Computed values

At the GLLB-SC level, Mg₃Cd₃S₄Se₂ (space group P3m1) ((0001) plane strained biaxially by -1.5%) shows a direction-averaged hole mass mh (harmonic mean) of 0.543 m_e.
According to r²SCAN+D3(BJ), VSn₄Se₁₀ (space group P-3m1) has a magnetic moment of 0.07 Bohr magnetons per atom.
At the SCAN+rVV10 level, Mg₄RhPd₂Ag (space group R-3m) (in the unit cell of Mg₄RhNi₂Ag) shows a calculated energy band gap of 0.00 eV.
At the r2SCAN meta-GGA level, NbMnPtAl (space group F-43m) shows a magnetic moment of 0.67 Bohr magnetons per atom.
At the r2SCAN meta-GGA level, hexagonal NbSi₂ shows an aggregate shear-wave velocity VS of 5.178 km/s and a Debye temperature derived from elastic moduli of 695.3 K. When NbSi2 (P6222) is measured, the Debye temperature is 579 K (calorimetric, low-temperature specific heat).
At the DD-RSH-CAM level, C₃H₅AuClN (space group P2₁/m) shows a calculated smallest valence-to-conduction band gap at the same k-point of 6.850 eV.
According to vdW-DF3-opt1, PbZn3Te4 (space group I-42m) has a calculated smallest valence-to-conduction band gap at the same k-point of 1.229 eV.
At the HSE12+SOC level, SrSnS₃ (space group Cmcm) shows a calculated smallest valence-to-conduction band gap at the same k-point of 1.482 eV and a direction-averaged hole mass mh (harmonic mean) of 0.618 m_e.
According to DFT (PBEsol), RbIBr₂ (space group R-3m) (uniaxially strained by +2.4% along [0001], zero transverse strain) has an electron effective mass m* of 0.76 m_e.
At the DFT (PBEsol) level, B₂S₃ (space group P3₁21) shows a static dielectric constant of 8.8.
According to DFT (PBEsol), NiCo₂HfO₆ (space group R3) ((0001) plane strained biaxially by +1.6%) has a mean in-plane stress σ∥ (positive = tensile) of 4.772 GPa.
At the DFT-LDA level, Mn₃Si (space group P6₃/mmc) (collinear up-up-down state) shows a DOS within ~0.2 eV of EF of 1.356 states/eV per atom, a spin polarization near the Fermi level of 12.65 % and a maximum atom-resolved spin moment of 0.993 μ_B. Measurements on Mn3Si (DO3, Fm-3m) find an ordered moment of 1.72 μB (for Mn, B site).